| crystal | symmetry | case | measured | functional | remark | result |
|---|---|---|---|---|---|---|
| Hg<sub>2</sub>SSe | Amm2 | - | - | DFT (LDA) | - | density of states N(E) averaged over approximately E<sub>F</sub> ± 0.2 eV 0.414 states/eV per atom; ⟨v<sub>F</sub>⟩ 5.401 10⁵ m/s |
| NaCl-type indium arsenide | - | (111) in-plane biaxial strain of -0.8% | - | SCAN | - | density of states N(E) averaged over approximately E<sub>F</sub> ± 0.2 eV 0.532 states/eV per atom; ⟨v<sub>F</sub>⟩ 8.516 10⁵ m/s; strain energy per atom 1.236 meV per atom; direction-averaged in-plane stress σ<sub>ip</sub> (positive for tension) -0.929 GPa |
| intermetallic CoFePt<sub>2</sub>Ni<sub>4</sub> | Pmmm | - | - | DFT (LDA) | - | density of states N(E) averaged over approximately E<sub>F</sub> ± 0.2 eV 1.358 states/eV per atom; spin polarization near the Fermi level -57.51 %; largest atomic spin magnetic moment 2.714 Bohr magnetons |
| intermetallic Ag<sub>3</sub>AuCu<sub>2</sub>Sn<sub>2</sub> | Amm2 | at a pressure of 20 GPa | - | DFT (PBE) | - | density of states N(E) averaged over approximately E<sub>F</sub> ± 0.2 eV 0.246 states/eV per atom |
| SrCd<sub>2</sub>Sb<sub>2</sub> (strontium cadmium antimonide) | P-3m1 | in the BaCd<sub>2</sub>Sb<sub>2</sub> lattice | - | PW91 | doubtful | density of states N(E) averaged over approximately E<sub>F</sub> ± 0.2 eV 0.039 states/eV per atom |
| intermetallic ZnBi<sub>5</sub> | P-62m | at a pressure of 6 GPa | - | DFT (PBEsol) | doubtful | density of states N(E) averaged over approximately E<sub>F</sub> ± 0.2 eV 0.512 states/eV per atom |
| C15 Bi<sub>2</sub>Rb | - | - | - | DFT (PBE) | doubtful: the k-mesh, or the interpolation on it, may be too coarse | density of states N(E) averaged over approximately E<sub>F</sub> ± 0.2 eV 0.664 states/eV per atom |
| V<sub>2</sub>NbW<sub>2</sub>C<sub>5</sub> (vanadium niobium tungsten carbide) | R-3m | at a pressure of 10 GPa | - | MS2 | - | density of states N(E) averaged over approximately E<sub>F</sub> ± 0.2 eV 0.419 states/eV per atom |
| Sn5C3 | P-43m | - | - | DFT (PBE) | - | density of states N(E) averaged over approximately E<sub>F</sub> ± 0.2 eV 0.245 states/eV per atom; isotropic shear modulus μ (Hill approximation) 35.30 GPa; Young's modulus (Voigt–Reuss–Hill average) 92.19 GPa; elastic constant C<sub>11</sub> 116.5 GPa; elastic constant C<sub>12</sub> 60.42 GPa; elastic constant C<sub>44</sub> 41.15 GPa |
| Sr<sub>2</sub>TiNbO<sub>6</sub> (strontium titanium niobium oxide) | P4/mmm | - | - | DFT (PBE) | - | density of states N(E) averaged over approximately E<sub>F</sub> ± 0.2 eV 0.198 states/eV per atom |
| CrCo3Tl2Se4 | P-4m2 | +1.2% shear strain between [110] and [001] | - | DFT (LDA) | doubtful | density of states N(E) averaged over approximately E<sub>F</sub> ± 0.2 eV 0.527 states/eV per atom; spin polarization near the Fermi level 39.42 %; largest atomic spin magnetic moment 2.538 Bohr magnetons |
| AsCNb<sub>2</sub> MAX phase | - | - | - | PW91 | - | density of states N(E) averaged over approximately E<sub>F</sub> ± 0.2 eV 0.357 states/eV per atom |
| Cd2TeS | P4/mmm | - | - | MS2 | doubtful | density of states N(E) averaged over approximately E<sub>F</sub> ± 0.2 eV 0.166 states/eV per atom |
| trigonal WReS3Se | P3m1 | - | - | DFT (LDA) | - | density of states N(E) averaged over approximately E<sub>F</sub> ± 0.2 eV 0.406 states/eV per atom |
| ReMoO6 | P4mm | +3% uniaxial strain along [100] | - | DFT (PBE) | - | density of states N(E) averaged over approximately E<sub>F</sub> ± 0.2 eV 0.167 states/eV per atom |
| hcp titanium | - | +1% [1-100] uniaxial strain | - | WC | - | density of states N(E) averaged over approximately E<sub>F</sub> ± 0.2 eV 1.105 states/eV per atom |
| tin (Sn) | Pm-3m | - | - | WC | doubtful | density of states N(E) averaged over approximately E<sub>F</sub> ± 0.2 eV 0.570 states/eV per atom |
| intermetallic Co<sub>2</sub>Au<sub>3</sub>In<sub>3</sub> | P3m1 | uniaxial [0001] strain of +3%, laterally clamped | - | r2SCAN+rVV10 | - | density of states N(E) averaged over approximately E<sub>F</sub> ± 0.2 eV 0.507 states/eV per atom; spin polarization near the Fermi level -22.16 %; largest atomic spin magnetic moment 2.059 Bohr magnetons |
| CoNiSi<sub>4</sub> (cobalt nickel silicide) | R-3m | (0001) in-plane biaxial strain of +3% | - | DFT (PBEsol) | - | density of states N(E) averaged over approximately E<sub>F</sub> ± 0.2 eV 0.209 states/eV per atom; strain energy per atom 24.41 meV per atom |
| LuO<sub>6</sub>STi | P312 | - | - | DFT (PBEsol) | - | density of states N(E) averaged over approximately E<sub>F</sub> ± 0.2 eV 0.460 states/eV per atom |
| intermetallic Cu<sub>3</sub>In | Pm-3m | - | - | rSCAN | - | density of states N(E) averaged over approximately E<sub>F</sub> ± 0.2 eV 0.274 states/eV per atom; ⟨v<sub>F</sub>⟩ 12.25 10⁵ m/s |
| Mn3Sn | P63/mmc | spins alternating (0001) planes | Mn3Sn (P63/mmc): ordered moment = 3 μB (for Mn, by neutron diffraction) | LAK | - | density of states N(E) averaged over approximately E<sub>F</sub> ± 0.2 eV 0.667 states/eV per atom; largest atomic spin magnetic moment 4.011 Bohr magnetons; energy referenced to the solution from a ferromagnetic initial guess 69.56 meV per Mn atom |
| B2 AlIr | Pm-3m | - | - | DFT (LDA) | doubtful | density of states N(E) averaged over approximately E<sub>F</sub> ± 0.2 eV 0.252 states/eV per atom |
| RhO2 | I41/amd | - | - | DFT (LDA) | - | density of states N(E) averaged over approximately E<sub>F</sub> ± 0.2 eV 0.735 states/eV per atom |
| CoNi2 | P-3m1 | +2.25% shear strain between [1-100] and [0001] | - | DFT (r2SCAN) | - | density of states N(E) averaged over approximately E<sub>F</sub> ± 0.2 eV 1.010 states/eV per atom; ⟨v<sub>F</sub>⟩ 3.578 10⁵ m/s; spin polarization near the Fermi level -72.86 %; largest atomic spin magnetic moment 1.915 Bohr magnetons; strain energy per atom 1.214 meV per atom; σ<sub>shear</sub> 1.643 GPa |
| intermetallic CaCu<sub>3</sub>Zn<sub>2</sub> | Cmmm | - | - | DFT (PBE) | - | density of states N(E) averaged over approximately E<sub>F</sub> ± 0.2 eV 0.447 states/eV per atom |
| TaNbO<sub>4</sub> (tantalum niobium oxide) | Cmmm | - | - | RPBE | - | density of states N(E) averaged over approximately E<sub>F</sub> ± 0.2 eV 0.480 states/eV per atom |
| rhenium ditelluride (ReTe<sub>2</sub>) | P-3m1 | - | - | DFT (r2SCAN) | - | density of states N(E) averaged over approximately E<sub>F</sub> ± 0.2 eV 0.584 states/eV per atom; ⟨v<sub>F</sub>⟩ 4.765 10⁵ m/s; spin polarization near the Fermi level 14.67 %; largest atomic spin magnetic moment 1.398 Bohr magnetons |
| RuNiGe4 | R-3m | - | - | DFT (LDA) | - | density of states N(E) averaged over approximately E<sub>F</sub> ± 0.2 eV 0.496 states/eV per atom |
| ZrSnS4 | P-4m2 | on the lattice of ZrSnSe4 | - | DFT (PBEsol) | doubtful | density of states N(E) averaged over approximately E<sub>F</sub> ± 0.2 eV 0.187 states/eV per atom |
| titanium(III) oxyfluoride (TiOF) | R-3m | (0001) in-plane biaxial strain of -0.5% | - | SCAN | - | density of states N(E) averaged over approximately E<sub>F</sub> ± 0.2 eV 0.631 states/eV per atom; spin polarization near the Fermi level 100 %; largest atomic spin magnetic moment 0.955 Bohr magnetons |
| ReAg | Cmmm | - | - | vdW-DF2 | - | density of states N(E) averaged over approximately E<sub>F</sub> ± 0.2 eV 0.945 states/eV per atom; ⟨v<sub>F</sub>⟩ 4.821 10⁵ m/s |